Computed values

Q: What does r²SCAN give for Cu₄BaAs₂ (Cmmm, no. 65)?
A: The lowest optical-branch frequency at the BZ center (negative for an imaginary mode) is 37.30 1/cm.

Q: What does GGA-PBEsol give for CdAuAgSiS₄ (I-4, no. 82) (remark: without LO-TO splitting)?
A: The highest phonon wavenumber at q = 0 (without LO–TO splitting) is 486 1/cm.

Q: What does HSE give for SnScTe (P4/nmm, no. 129) (+1% biaxial strain in (001), no Poisson relaxation)?
A: The calculated band gap is 0.0 eV.

Task: estimate the OFR2 result for CrO (P42/mmc) (remark: not the ground state).
Answer: density of electronic states g(E) within roughly 0.2 eV on either side of the Fermi level 0.449 states/eV per atom, ⟨vF⟩ 3.214 10⁵ m/s, DOS spin polarization near EF 38.97 % and largest on-site spin moment 3.028 Bohr magnetons

Q: What does HISS give for kusachiite (copper bismuth oxide) (remark: not the ground state)?
A: The calculated band gap is 3.4 eV.
In experiments on it, the band gap is 1.8 eV (p-type).

Q: What does RS-DDH give for Sr₂GeSe₄ (P2₁/m, no. 11)?
A: The calculated Eg (direct) is 2.651 eV.
In experiments on Sr2GeSe4 (Ama2), the band gap is 2.0 eV (optical).

Task: estimate the r²SCAN result for Li2MgBr4 (Cmmm).
Answer: total (electronic + ionic) dielectric constant 10

Q: What does vdW-DF3-opt2 give for ordered In₀.₂₅Ga₀.₇₅As (Pmm2, no. 25) (-0.5% (010) biaxial strain)?
A: The V/N is 24 Å³/atom.

Task: estimate the GGA-PBEsol result for HgMn₂Mg₃Se₆ (P3m1, no. 156) (remark: not the ground state).
Answer: electron effective mass 0.19 m_0

Task: estimate the GGA-PBEsol result for Ga₂AsN (Pmc2₁, no. 26).
Answer: density of electronic states g(E) within roughly 0.4 eV on either side of the Fermi level 0.068 states/eV per atom and alloy formation enthalpy from the P63mc parent compounds GaN and GaAs 217.4 meV atom⁻¹

Q: What does mBEEF give for Hg₄BeTe₅ (I-4, no. 82)?
A: The formation energy from the elements is -0.3 eV/atom.

Task: estimate the LDA result for ordered ScTe₀.₅Se₀.₅ (P-6m2, no. 187) (+4.5% uniaxial deformation along [0001]).
Answer: V/N 22 Å³/atom

Task: estimate the r²SCAN result for CdPd (Pnma, no. 62).
Answer: density of electronic states g(E) within roughly 0.2 eV on either side of the Fermi level 0.385 states/eV per atom

Task: estimate the r²SCAN result for AlIn₄P₃Sb₂ (Imm2, no. 44) (at 6 GPa).
Answer: calculated Eg (direct) 0.758 eV

Q: What does optB88-vdW give for TiNbGe (P4/nmm)?
A: The formation energy from the elements is -0.5 eV/atom.

Task: estimate the r2SCAN+D3(BJ) result for NbNaOCl₄ (C2, no. 5).
Answer: lowest optical-branch frequency at the BZ center (negative for an imaginary mode) -46.59 1/cm, average ε∞ 3.523 and zero-frequency electronic refractive index (directional average) 1.877

Task: estimate the r2SCAN+rVV10 result for NiV₄ (C2/m, no. 12) (+3% biaxial strain in (001), no Poisson relaxation).
Answer: density of electronic states g(E) within roughly 0.2 eV on either side of the Fermi level 1.027 states/eV per atom, strain energy 29.82 meV atom⁻¹ and direction-averaged in-plane stress σip (positive for tension) 12.07 GPa

Task: estimate the rMGGAC result for lead chloride (P2₁/m, no. 11) (+1.5% biaxial strain in (100), no Poisson relaxation) (remark: doubtful: the k-points may have missed a band edge, or a crossing of bands).
Answer: calculated Eg (direct) 4.416 eV
In experiments on unstrained PbCl2 (orthorhombic, Pnma), the band gap is 4.88 eV (298 K).

Task: estimate the HSE result for Os₂SrO₆ (P-31m, no. 162).
Answer: V/N 14 Å³/atom

Task: estimate the MS-B86bl result for In₆P₅Sb (P3m1, no. 156).
Answer: V/N 28 Å³/atom

Q: What does r²SCAN give for Ca₂NI (P6₃/mmc, no. 194) (at 1.5 GPa)?
A: The unit-cell edge length a is 3.776 Å, the lattice parameter c is 14.36 Å, the ρ is 4.141 g/cm^3, the average nearest-neighbour interatomic distance is 2.673 Å, the min. I–1NN distance is 3.245 Å and the maximum first-shell I–neighbour separation r_max is 3.245 Å.

Task: estimate the BEEF-vdW result for PbCd₂MgSSe₃ (Pm, no. 6).
Answer: harmonic mean of the directional hole effective masses 0.631 m_0

Q: What does r²SCAN give for GeSi₂C₂Sn (I-4m2, no. 119) (remark: without LO-TO splitting)?
A: The highest phonon wavenumber at q = 0 (without LO–TO splitting) is 637 1/cm.

Q: What does GGA-PBEsol give for ordered AlAs₀.₆Sb₀.₄ (R3m, no. 160)?
A: The formation energy from the elements is -0.3 eV/atom.

Q: What does GGA-PBEsol give for GaFeIrSc (F-43m, no. 216)?
A: The formation energy from the elements is -0.5 eV/atom.

Q: What does MACE-MPA-0 (machine-learned potential) give for Tl₂MgCaBr₃Cl₃ (P1, no. 1)?
A: The arithmetic mean of the Voigt and Reuss shear moduli is 10.24 GPa, the VRH-averaged elastic modulus E is 26.77 GPa, the max. Γ phonon freq. (computed cell) is 264.3 1/cm, the alloy formation enthalpy from the R-3 parent compounds CaMgTl₂Cl₆ and CaMgTl₂Br₆ is -3.302 meV atom⁻¹, the Poisson's ratio (Voigt–Reuss–Hill average) is 0.307 and the polycrystalline longitudinal sound velocity is 2.867 km s⁻¹.

Q: What does LAK give for post-perovskite magnesium metagermanate (remark: doubtful: it includes the strain energy of another functional's geometry)?
A: The formation energy from the elements is -2.3 eV/atom.
In the lab, MgGeO3 (phase not stated) shows a formation enthalpy of -1208.3 kJ/mol (298 K).

Q: What does HSE give for RhRbTe₂ (R-3m, no. 166)?
A: The calculated band gap is 1.1 eV.

Q: What does GGA-PBEsol give for hcp lead (P6₃/mmc, no. 194) (input structure in space group C2/m) (remark: without LO-TO splitting)?
A: The highest phonon wavenumber at q = 0 (without LO–TO splitting) is 73 1/cm.

Q: What does GGA-PBEsol give for NbTiC (R3m, no. 160)?
A: The density of electronic states g(E) within roughly 0.2 eV on either side of the Fermi level is 0.731 states/eV per atom, the ⟨vF⟩ is 3.330 10⁵ m/s, the arithmetic mean of the Voigt and Reuss shear moduli is 32.54 GPa, the VRH-averaged elastic modulus E is 92.19 GPa, the single-crystal elastic constant C11 is 329.9 GPa and the single-crystal elastic constant C12 is 134.7 GPa.

Task: estimate the rVV10 result for LiYBr4 (C2/m) (remark: without LO-TO splitting).
Answer: highest phonon wavenumber at q = 0 (without LO–TO splitting) 256 1/cm

Task: estimate the HSE result for Ca₂BaP₂ (P-3m1, no. 164).
Answer: V/N 31 Å³/atom